DFT results

formula & symmetry & case & experiment & theory & remark & result \\
\hline
CsCl-type AuY & - & - & a = 3.559 Å (diffraction) & DFT (PBEsol) & - & density 10.64 g/cm³; mean distance to the nearest neighbour 3.072 Å; lattice constant a 3.547 Å; mean distance from the Au site to its 8 nearest neighbours 3.072 Å \\
fluorite-type CoSi$_{2}$ & Fm$\bar{3}$m & +2.4% biaxial strain in the (001) plane & - & GFN1-xTB (tight binding) & without LO-TO splitting & highest zone-center phonon frequency 345 cm-1 \\
GeO$_{3}$Zr & I4/m & at 1.5 GPa & - & rev-vdW-DF2 & - & change in volume -5.799 % \\
Co$_{2}$Ni & P$\bar{3}$m1 & - & - & DFT-LDA & - & density of states within about 0.2 eV of the Fermi level 0.977 states/eV per atom; mean Fermi velocity 3.216 10⁵ m/s; spin polarisation near the Fermi level -59.14 %; largest spin moment on one atom 1.535 μB \\
O$_{8}$Sn$_{3}$Ti & P2 & - & - & PET-OMat-S (machine-learned potential) & - & volume 11.9 Å³/atom \\
As$_{2}$Ta & I4/mmm & - & - & DFT-LDA & doubtful & mean Fermi velocity 9.029 10⁵ m/s \\
EuZn2GaGe & P4/nmm & - & - & PBE+U & - & lattice constant a 4.294 Å; lattice constant c 11.00 Å \\
TaMoS2Se2 & P-6m2 & - & - & PBE+D3(BJ) & - & density of states within about 0.2 eV of the Fermi level 0.448 states/eV per atom \\
AsNaSeTe & P3m1 & - & - & PET-OMat-S (machine-learned potential) & - & lowest optical phonon at the zone centre (negative if imaginary) 34.05 cm⁻¹ \\
tetragonal O$_{3}$PbTi & P4mm & +3% uniaxial strain along [001] & - & GW (G0W0@PBE) & - & computed band gap 3.36 eV \\
AlGaN$_{3}$Sc & I4mm & - & - & DFT (PBEsol) & without LO-TO splitting & highest zone-center phonon frequency 712 cm-1 \\
C$_{3}$Ta$_{2}$Ti & C2/m & - & - & DFT (PBEsol) & - & shortest distance from C to its first shell of neighbours 2.163 Å; longest distance from C to its first shell of neighbours 2.225 Å \\